Calculations on D019 MoCo3 in P63/mmc (-2% uniaxial strain along [1-100]) with PBEsol yield a volume per atom of 11.0 Å3/atom. Experiment gives unstrained MoCo3 (P63/mmc) a volume of 11.69 Å³/atom (diffraction). With r2SCAN, we obtain for PdSnF6 in R-3m, #166 a volume per atom of 13.0 Å3/atom. Calculations on ordered In2.5Al0.5N2P in R3, #146 with rMS-RPBEl yield a volume per atom of 18.0 Å3/atom. Calculations on Ni3Cu5 in P4mm, #99 (+1% uniaxial strain along [110]) with EAM (force field) yield a volume per atom of 11.7 Å3/atom. With PBEsol, we obtain for Na2TcFCl5 in I4mm, #107 a volume per atom of 21.7 Å3/atom. With AM05, we obtain for rock-salt SnTe (-1.6% uniaxial strain along [001]) a volume per atom of 31.2 Å3/atom. Experimentally, unstrained SnTe (Fm-3m) has a volume of 31.55 Å³/atom (diffraction). Calculations on CaMg2La in Fm-3m with r2SCAN yield a volume per atom of 31.4 Å3/atom. Calculations on Ba2ZrSnS6 in Pmn2_1, #31 with r2SCAN yield a volume per atom of 26.0 Å3/atom. With MACE-MPA-0 (machine-learned potential), we obtain for ErTiSi in P4/nmm, #129 (+2.4% biaxial strain in the (110) plane) a volume per atom of 20.6 Å3/atom. With PBE, we obtain for ScMnCo in Amm2 a volume per atom of 13.9 Å3/atom. With PBEsol, we obtain for La2PdCu in P4/mmm, #123 a volume per atom of 23.3 Å3/atom. Calculations on PbSnSTe in I-4m2, #119 with r2SCAN yield a volume per atom of 29.9 Å3/atom. Calculations on La2Rh2PdSn3 in Amm2, #38 with PBEsol yield a volume per atom of 22.8 Å3/atom. With HSE06, we obtain for Ni2Cu3 in Immm, #71 (-1% biaxial strain in the (100) plane) (remark: doubtful) a volume per atom of 11.7 Å3/atom. Calculations on Li2SiSeO6 in R3, #146 with LDA yield a volume per atom of 8.9 Å3/atom. Calculations on chalcopyrite CdSnP2 in I-42d (+3% biaxial strain in the (001) plane) with SevenNet-l3i5 (machine-learned potential) yield a volume per atom of 26.9 Å3/atom. With HSE06, we obtain for Ca3SnF2 in Cmcm, #63 (at 1 GPa) a volume per atom of 22.7 Å3/atom. Calculations on AuIn2 in I4/mcm with MACE-MPA-0 (machine-learned potential) yield a volume per atom of 23.1 Å3/atom. As measured, AuIn2 (Fm-3m) has a volume of 22.91 Å³/atom (diffraction). With GFN1-xTB (tight binding), we obtain for GeC in P3m1, #156 a volume per atom of 12.4 Å3/atom. With SOGGA, we obtain for ordered TiRhSb0.75As0.25 in P-43m, #215 a volume per atom of 17.9 Å3/atom. With rVV10, we obtain for TiNb3S4Se4 in P3m1, #156 (at 1.5 GPa) a volume per atom of 20.8 Å3/atom. With HSE06+D3, we obtain for Sb2STe2 in P2/m (-2% uniaxial strain along [010]) a volume per atom of 29.6 Å3/atom. With MACE-MPA-0 (machine-learned potential), we obtain for MoP2 in C2/m, #12 a volume per atom of 14.8 Å3/atom. Calculations on Hf2TiO5 in Cmc21 with PBEsol yield a volume per atom of 13.2 Å3/atom. Calculations on ordered Hg0.5Zn0.5Te in P6_3mc, #186 with LDA yield a volume per atom of 29.8 Å3/atom. With vdW-DF-C09, we obtain for La2GeCl2 in R-3m, #166 a volume per atom of 29.5 Å3/atom. Calculations on GaSb3S3Te3 in Pm, #6 (-1% uniaxial strain along [010]) with rev-vdW-DF2 yield a volume per atom of 27.4 Å3/atom. With rVV10, we obtain for ordered ZrS0.5Se1.5 in Pmm2, #25 a volume per atom of 25.3 Å3/atom. With LDA, we obtain for CuAl2-type Cr2B (+2% uniaxial strain along [001]) a volume per atom of 9.0 Å3/atom. Experiment gives unstrained Cr2B (I4/mcm) a volume of 9.67 Å³/atom (diffraction). Calculations on Cr3MnSe8 in R-3m (-1.5% biaxial strain in the (0001) plane) with rev-vdW-DF2 yield a volume per atom of 20.3 Å3/atom. With HSE06, we obtain for ordered Hf1.5Zr1.5TaN in Fmmm, #69 a volume per atom of 17.8 Å3/atom. With SevenNet-l3i5 (machine-learned potential), we obtain for ordered CuIn0.25Ga0.25Al0.5S2 in Amm2, #38 (+1% uniaxial strain along [100]) a volume per atom of 19.6 Å3/atom.